Calculated properties

Calculations on HfRuCo2B (P2/m) with PBEsol yield a largest single-site spin moment (m_max) of 0.492 Bohr magnetons.
With BEEF-vdW, we obtain for a (001) slab of FeCo4Ni7 (No. 2) (6.0 Å film) (remark: doubtful: it includes the strain energy of another functional's geometry) an E_surf of 2.1 J m-2.
Calculations on HgZn2Se3 (No. 9) with r2SCAN+rVV10 yield a directionally averaged hole effective mass (harmonic mean) of 0.180 m₀.
Calculations on Rb3CrH6 (No. 225) with HSE06 yield a largest single-site spin moment (m_max) of 2.415 Bohr magnetons.
With HSE06, we obtain for NaAlSe2 (No. 122) a calculated E_g of 3.7 eV.
With r2SCAN, we obtain for Bi substituting for Fe (4-fold site) in Fe3O4 (I41/amd) (1 in 12) an a-axis length of 6.069 angstrom, a c-axis length of 8.561 angstrom, an average nearest-neighbor distance at the 4-coordinate dopant site of 2.179 angstrom and a volume change per atom of 4.500 %.
With SevenNet-0 (machine-learned potential), we obtain for Si2AsNO (P21) a B_0 of 48 GPa.
Calculations on MnSn2 (I4/mcm) with PBEsol yield a N(E) within ~0.4 eV of E_F of 0.616 states/eV per atom, a spin polarization around the Fermi energy of -25.16 % and a largest single-site spin moment (m_max) of 2.259 Bohr magnetons. In the lab, it shows an ordered moment of 2.33 μB (for Mn, neutron diffraction).
Calculations on a sheet of NbW3S8 (Pm) (1 layer) with rVV10 yield a cleavage energy E_cl of 0.5 J m-2.
Calculations on Sr4Pt2Cu6PbAs7 (C2) (close pair) with r2SCAN+rVV10 yield a N(E) within ~0.4 eV of E_F of 0.369 states/eV per atom.
Calculations on La2Ir4CuGa3 (No. 115) with r2SCAN yield an a-axis length of 4.243 angstrom and a c-axis length of 10.33 angstrom.
Calculations on a (100) slab of Sc2Ti2Ge2N (No. 139) (10.0 Å film) with r2SCAN+SOC yield a work function Φ of 3.7 eV.